{"compound": "N2SrTi", "space_group": "P4/nmm", "method": "r2SCAN", "r2SCAN Eg w/o SOC [eV]": 1.18, "observed": "band gap = 1.63 eV (polycrystal, optical absorption edge)"}
{"compound": "Ac2CdO8Os", "space_group": "P-1", "method": "r2SCAN", "r2SCAN Eg w/o SOC [eV]": 1.18}
{"compound": "ScAlTe3", "space_group": "Ama2", "method": "r2SCAN", "r2SCAN Eg w/o SOC [eV]": 0.98}
{"compound": "FrCdP", "space_group": "P4/nmm", "method": "r2SCAN", "r2SCAN Eg w/o SOC [eV]": 0.77}
{"compound": "C5H8F4N2O", "space_group": "C2/c", "method": "r2SCAN", "r2SCAN Eg w/o SOC [eV]": 4.86}
{"compound": "TiHTeI", "space_group": "R3m", "method": "r2SCAN", "r2SCAN Eg w/o SOC [eV]": 1.04}
{"compound": "Cl7Hg2KRb2", "space_group": "I4/mmm", "method": "r2SCAN", "r2SCAN Eg w/o SOC [eV]": 0.97}
{"compound": "PbO", "space_group": "Cmce", "method": "r2SCAN", "r2SCAN Eg w/o SOC [eV]": 2.09, "observed": "PbO (phase not stated): band gap = 2.8 eV"}
{"compound": "CdSe5Zn4", "space_group": "P3m1", "method": "r2SCAN", "r2SCAN Eg w/o SOC [eV]": 1.35, "observed": "Cd0.2Zn0.8Se (alloy, zincblende, F-43m): band gap = 2.37 eV (film, 300 K, spectroscopic ellipsometry)"}
{"compound": "BiHSr2", "space_group": "P4/nmm", "method": "r2SCAN", "r2SCAN Eg w/o SOC [eV]": 1.12}
{"compound": "BaBr6LiY", "space_group": "P-31c", "method": "r2SCAN", "r2SCAN Eg w/o SOC [eV]": 4.84}
{"compound": "LiNpO5Sr", "space_group": "C2/c", "method": "r2SCAN", "r2SCAN Eg w/o SOC [eV]": 1.26}
{"compound": "O6SbTiTl", "space_group": "P312", "method": "r2SCAN", "r2SCAN Eg w/o SOC [eV]": 2.03}
{"compound": "F9Mg2Rb3Sn", "space_group": "P-3m1", "method": "r2SCAN", "r2SCAN Eg w/o SOC [eV]": 4.79}
{"compound": "InK3O6Tl2", "space_group": "C2/m", "method": "r2SCAN", "r2SCAN Eg w/o SOC [eV]": 1.62}
{"compound": "HNbSTe", "space_group": "R3m", "method": "r2SCAN", "r2SCAN Eg w/o SOC [eV]": 1.29}